Calculated properties

| crystal | space group | case | theory | remark | result | measured |
|---|---|---|---|---|---|---|
| YSc$_{3}$InN$_{5}$ | R3m, #160 | - | DFT-LDA | - | enthalpy of formation -1.84 eV/atom | - |
| ordered Hf$_{0.75}$Zr$_{0.25}$N | Pm-3m, #221 | - | r²SCAN | - | enthalpy of formation -1.98 eV/atom | - |
| ordered Sn$_{0.5}$Ge$_{0.5}$O$_{2}$ | Cmmm, #65 | (001) in-plane biaxial strain of -1% | PBEsol+D3(BJ) | - | calculated minimum direct energy gap 0.594 eV | - |
| LuTaO$_{4}$ | I-4m2, #119 | - | MACE-MPA-0+D3(BJ) (machine-learned potential) | - | enthalpy of formation -3.46 eV/atom | - |
| PdIrGe | P6$_{3}$/mmc, #194 | under an applied pressure of 4 GPa | GGA-PBEsol | - | N(E) within ~0.2 eV of E$_{F}$ 0.521 states/eV per atom | - |
| Ba2AlNbO6 | P4/mmm | - | GGA-PBE | - | G$_{H}$ 100.1 GPa; Hill-averaged Young's modulus 246.0 GPa; elastic constant C$_{11}$ 286.8 GPa; elastic constant C$_{12}$ 100.2 GPa; elastic constant C$_{13}$ 99.56 GPa | - |
| Ca$_{2}$CuO$_{2}$Cl$_{2}$ | I4/mmm, #139 | - | LDA+U | - | calculated VBM–CBM gap 0.00 eV | band gap = 2.0 eV (single crystal, 77 K, scanning tunnelling spectroscopy) |
| PdCo$_{3}$ | P-6m2, #187 | - | PET-OMat-S (machine-learned potential) | without LO-TO splitting | highest-frequency Γ mode without LO–TO splitting 279 1/cm | - |